Formula	Symmetry	System	Method	Average volume per atom [Å³/atom]	observed
A-La2O3	-	-0.75% strain applied along the [1-100] axis	mBEEF	16.4	unstrained La2O3 (Ia-3): volume = 18.62 Å³/atom (diffraction)
CuHg2GaTe3S	Cm, no. 8	-	r2SCAN	28.7	-
HfAuZn	P-6m2, no. 187	-	LDA	16.5	-
MnGa12	Im-3, no. 204	-	SevenNet-l3i5 (machine-learned potential)	17.7	-
Sr2Se3	I4_1md, no. 109	under 1 GPa pressure	PBEsol	26.4	-
Cu3AsS4	P-43m, no. 215	under 0.5 GPa pressure	r2SCAN	18.1	Cu3AsS4 (Pmn21) at ambient pressure: volume = 18.46 Å³/atom (diffraction)
Pb4F4I3Br	I4mm	-	r2SCAN+rVV10+SOC	25.4	-
ordered In0.25Al0.75Sb0.5As0.5	Cm, no. 8	-1.6% biaxial strain parallel to (010)	r2SCAN+D4	26.5	-